Calculated properties

## MnFeSn4 [I422]
r2SCAN results
energy of the cheapest swap of two unlike atoms: 0.02 eV

## In3Se2S2 [C2/m]
r2SCAN results
density: 5.60 g/cm³
energy above competing phases: 54 meV/atom
cohesive energy: 3.27 eV/atom
states at Fermi level: 0.17 per eV per atom

## Al4SbAs3 [P-43m], (110) surface
r²SCAN+rVV10 results
semilocal electron affinity: 4.34 eV
semilocal ionisation energy: 5.39 eV

## Y2Co2Si2C [C2/m]
r2SCAN results
net magnetic moment: 0.0 μB/atom

## CeNiAl [P-62m], (10-10) surface, spin-restricted
r2SCAN results
surface energy: 1.5 J/m2

## FeNi4 [I4/m], (121) surface
r2SCAN results
surface energy: 2.1 J/m2

## ScSe2 [C2/m], Sc interstitial
the study of a defect (r²SCAN, against HSE06's band edges) results
defect's formation energy in mid-gap, under the growth that favours it: 2.11 eV
interstitial's formation energy in mid-gap, from its element: -2.82 eV

## zircon LuVO4
r2SCAN results
calculated least direct gap: 3.32 eV
observed: band gap = 3.79 eV (normal-incidence reflectance maximum)

## Sc4SiTe3 [P63/mmc]
r2SCAN results
density: 5.02 g/cm³
energy above competing phases: 13 meV/atom
cohesive energy: 4.68 eV/atom
states at Fermi level: 0.44 per eV per atom

## Na3Ca3AlP4 [P63mc]
r2SCAN results
bulk modulus: 45 GPa

## Bi10Mo3O24 [C2]
HSE06 results
calculated least direct gap: 3.82 eV

## Ti10Ga3Sb3 [P-62m], (11-22) surface
r2SCAN results
surface energy: 1.7 J/m2

## Ti2AlGe3 [Amm2]
r2SCAN results
calculated band gap: 0.0 eV

## D023 HfAl3
r2SCAN results
root-mean-square Fermi velocity: 7.30 10⁵ m/s
plasma frequency along a: 5.08 eV
plasma frequency along b: 5.08 eV
plasma frequency along c: 3.67 eV

## Cu6TaNbTe8 [P-4m2]
HSE06 results
calculated band gap: 1.6 eV

## monoclinic Ga2Se3, H interstitial
rev-vdW-DF2 results
remark: in a cell of 10 atoms
volume that one added H atom takes up: 15.7 Å³